DFT results

formula  space group  case  lab value  theory  V/N [A^3/atom]
BiSeCl  P21/m  -  -  vdW-DF2  33.0
monoclinic C<sub>12</sub>H<sub>12</sub>S<sub>4</sub>  P2<sub>1</sub>/c, monoclinic  at 1 GPa  C12H12S4 (P21/c) at ambient pressure: volume 10.66 Å³/atom (296 K, diffraction)  rVV10  9.5
rhombohedral Ni<sub>3</sub>IrTi<sub>3</sub>Si<sub>5</sub>  R3m, rhombohedral  (0001) biaxial strain, ε = +1%  -  r2SCAN meta-GGA  14.9
orthorhombic FeCr<sub>5</sub>  Cmmm, orthorhombic  -  -  PET-OMat-S (machine-learned potential)  11.5
orthorhombic CuBa<sub>2</sub>O<sub>3</sub>  Immm, orthorhombic  (001) biaxial strain, ε = +3.6%  -  PET-OMat-S (machine-learned potential)  18.5
Li2CdPbO4  Imma  Imma order with 62% unlike pairs  -  GGA-PBEsol  11.3
monoclinic Pt<sub>8</sub>Co<sub>2</sub>Mn  C2/m, monoclinic  (100) biaxial strain, ε = -3%  -  PET-OMat-S (machine-learned potential)  14.3
rhombohedral Cd<sub>7</sub>O<sub>3</sub>Te<sub>4</sub>  R3m, rhombohedral  -  -  r2SCAN meta-GGA  26.1
PtS  P42/m  -  PtS (P42/mmc): volume 18.36 Å³/atom (diffraction)  PET-OMat-S (machine-learned potential)  17.5
C5H5NTe3  P-1  at 1.5 GPa  -  r2SCAN+D3(BJ)  13.4
hexagonal ScF<sub>3</sub>  P6<sub>3</sub>/mmc, hexagonal  -  ScF3 (Pm-3m): volume 16.15 Å³/atom (300 K, diffraction)  GGA-PBEsol  9.8
ScPb2PO6  P4/mmm  -  -  PET-OMat-S (machine-learned potential)  12.4